When VTiO3 (Pm-3m) (at 4 GPa) is calculated with LDA, the volume is 10.4 Å³/atom.

We ran PBE on orthorhombic Si3Ge2C3 (No. 35) and found that its volume is 13.6 Å³/atom.

We ran PBE+D3(BJ) on ZrSn3Se8 (P-3m1) (+1.5% uniaxial strain along [1-100]) and found that its volume is 25.3 Å³/atom.

When Cr3Ni9Al4 (P4/mmm) is calculated with PBE, the volume is 11.9 Å³/atom.

When Ruddlesden-Popper Sr2TiO4 (I4/mmm) (at 10 GPa) is calculated with PBEsol, the volume is 12.6 Å³/atom. When Sr2TiO4 (I4/mmm) at ambient pressure is measured, the volume is 13.58 Å³/atom (diffraction).

When tetragonal In3NAs2 (No. 119) is calculated with PBE, the volume is 24.4 Å³/atom.

We ran EAM (force field) on tetragonal Mo6PtAl (No. 115) and found that its volume is 16.2 Å³/atom.

When monoclinic ordered Ge0.5Si0.5O2 (No. 5) (+0.75% equibiaxial strain in (001)) is calculated with PBE, the volume is 16.3 Å³/atom.

When monoclinic Ga5InN6 (No. 8) is calculated with GFN1-xTB (tight binding), the volume is 13.6 Å³/atom.

We ran MACE-MPA-0 (machine-learned potential) on rhombohedral ordered Cd0.5Zn0.5GeO3 (No. 146) and found that its volume is 11.1 Å³/atom.

When Mo2SeTe3 (P3m1) is calculated with LDA, the volume is 22.6 Å³/atom.

We ran SevenNet-l3i5 (machine-learned potential) on ScGa2AlO6 (Cm) and found that its volume is 11.3 Å³/atom.